Calculated properties

r²SCAN run on BaSrAl4S8 in C222 finished: volume = 25 Å³ per atom
PET-OMat-S (machine-learned potential) run on triclinic Mo2FeTe4 in P-1, #2 finished: volume = 25 Å³ per atom
PET-OMAD-S (machine-learned potential) run on TaZn7 in Fm-3m, -1.5% uniaxial strain along [111] finished: volume = 14 Å³ per atom
PBEsol+SOC run on tetragonal Nb3Pd2 in I4/mmm, #139 finished: volume = 16 Å³ per atom
r²SCAN run on tetragonal Pt5RuZn4 in P4/mmm, #123 finished: volume = 14 Å³ per atom
r2SCAN+D4 run on trigonal TeAs2 in P-3m1, #164, at 1 GPa finished: volume = 24 Å³ per atom
rVV10 run on monoclinic In2PbCl2Br2 in C2/m, #12, (001) plane strained biaxially by +2.4% finished: volume = 33 Å³ per atom
r²SCAN run on orthorhombic AgCuHgGeSe4 in Ama2, #40 finished: volume = 25 Å³ per atom
r²SCAN run on Al2NbVO8 in Pmma, -1.2% biaxial strain in the (001) plane finished: volume = 11 Å³ per atom
GGA-PBEsol run on tetragonal MgRh4CoGa2 in P4/mmm, #123 finished: volume = 13 Å³ per atom
GGA-PBEsol run on cubic HoMg2 in Fd-3m, #227 finished: volume = 26 Å³ per atom
PET-OMat-S (machine-learned potential) run on rhombohedral Ag5Sn in R32, #155 finished: volume = 19 Å³ per atom
SevenNet-0 (machine-learned potential) run on tetragonal Ti4FeAu3 in P4/mmm, #123, (110) plane strained biaxially by +0.75% finished: volume = 16 Å³ per atom
GGA-PBEsol run on trigonal Pb3TaHf2O9 in P-3m1, #164 finished: volume = 14 Å³ per atom
SevenNet-l3i5 (machine-learned potential) run on orthorhombic Nb2V2PdIn in Cmm2, #35, -0.8% uniaxial strain parallel to [010] (remark: doubtful: it relaxed to a cell whose proportions differ from the given one's by over 8%) finished: volume = 17 Å³ per atom
GGA-PBEsol run on monoclinic MgLa2FeO6 in C2/m, #12 finished: volume = 11 Å³ per atom
rVV10 run on CSe2 in Pa-3 finished: volume = 29 Å³ per atom
PET-OMat-S (machine-learned potential) run on tetragonal Nb5Ag2 in I4/mmm, #139, (110) plane strained biaxially by +2.4% finished: volume = 19 Å³ per atom
r2SCAN+rVV10+SOC run on CTe14 in R-3m finished: volume = 40 Å³ per atom
GGA-PBEsol run on cubic TiNiPtAl in F-43m, #216 finished: volume = 14 Å³ per atom
r²SCAN run on MnCoFe6Pt2Ni6 in Cm finished: volume = 12 Å³ per atom
GGA-PBEsol run on CdSiSe in P3m1, at 1 GPa finished: volume = 20 Å³ per atom
GGA-PBEsol run on Co7Pt in Fm-3m finished: volume = 11 Å³ per atom
HSE run on rhombohedral LiAuBr2 in R-3m, #166 finished: volume = 27 Å³ per atom
rev-vdW-DF2 run on monoclinic ZrTiS3Se in Cm, #8 finished: volume = 21 Å³ per atom
GGA-PBEsol run on monoclinic Ba2BiTaO6, -1% uniaxial strain parallel to [100] finished: volume = 15 Å³ per atom
GGA-PBEsol run on rhombohedral PbSc2ZrO6 in R32, #155 finished: volume = 13 Å³ per atom
GGA-PBEsol run on tetragonal SrCu2O2 in I41/amd, #141, (110) plane strained biaxially by +1.5% finished: volume = 14 Å³ per atom
GGA-PBEsol run on tetragonal Sr2Au10AlGa in P-4m2, #115, -1% uniaxial strain parallel to [001] finished: volume = 19 Å³ per atom
r2SCAN+D3(BJ)-ATM run on tetragonal GeBr4 in I-42m, #121, at 4.5 GPa finished: volume = 27 Å³ per atom; vs experiment: GeBr4 (P21/c) at ambient pressure: volume = 34.68 Å³/atom (93 K, diffraction)
PET-OMat-S (machine-learned potential) run on Cs2TiBr4I2 in Immm finished: volume = 41 Å³ per atom
GGA-PBEsol run on orthorhombic CuH2OCl in Pmma, #51 finished: volume = 11 Å³ per atom